crystal; space group; system; theory; result; lab value
Ti7Mn2; C2/m; -0.8% biaxial strain in the (001) plane; r2SCAN meta-GGA; "largest Ti–ligand distance in the first coordination shell 3.016 Å; out-of-plane strain ε⊥ for the (001) orientation 0.624 %"; -
delafossite CuGaO2; R-3m; -; GW (G₀W₀@HSE06); calculated energy gap 2.9 eV; band gap 2.55 eV (powder, optical absorption)
W2Re2S5Te3; P3m1; -1% biaxial strain in the (0001) plane; r²SCAN+D3(BJ); "lattice parameter a 3.202 Å; unit-cell parameter c 26.58 Å; calculated density 9.026 g/cm3; average nearest-neighbor distance 2.505 Å; smallest first-neighbour distance of tellurium 2.697 Å; largest Te–ligand distance in the first coordination shell 2.787 Å"; -
Pb4GeS2Se3; R-3m; -1.5% biaxial strain in the (11-20) plane; SevenNet-l3i5 (machine-learned potential); atomic volume 27 Å^3/atom; -